| Compound | Symmetry | System | experiment | Theory | Remark | ω_max(Γ) [cm^-1] |
|---|---|---|---|---|---|---|
| HfSiO4 | Cmmm | pressure: 3 GPa | HfSiO4 (I41/amd) at ambient pressure: highest zone-centre phonon 1022 cm⁻¹ (powder, Raman spectroscopy) | DFT (PBEsol) | without LO-TO splitting | 867 |
| HfGeN2 | P4/mmm | - | - | PET-OMAD-S (machine-learned potential) | without LO-TO splitting | 481 |
| Zn2SSe | P3m1 | pressure: 3 GPa | - | Stillinger-Weber (force field) | without LO-TO splitting | 475 |
| wurtzite GaP | P63mc | +4.5% biaxial strain in the (11-20) plane, other dimensions held | unstrained GaP (F-43m): highest zone-centre phonon 364.8 cm⁻¹ (far-infrared ellipsometry) | GFN1-xTB (tight binding) | without LO-TO splitting | 275 |
| ScBN2 | P3m1 | - | - | PET-MAD-S 1.6 (machine-learned potential) | without LO-TO splitting | 1113 |
| Fe3Co4PtPd4 | Pmm2 | - | - | EAM (force field) | without LO-TO splitting | 261 |
| Ta3Al5 | P4/mmm | - | - | DFT (PBE) | without LO-TO splitting | 314 |
| Al3As2Sb | P3m1 | - | - | DFT (PBE) | without LO-TO splitting | 359 |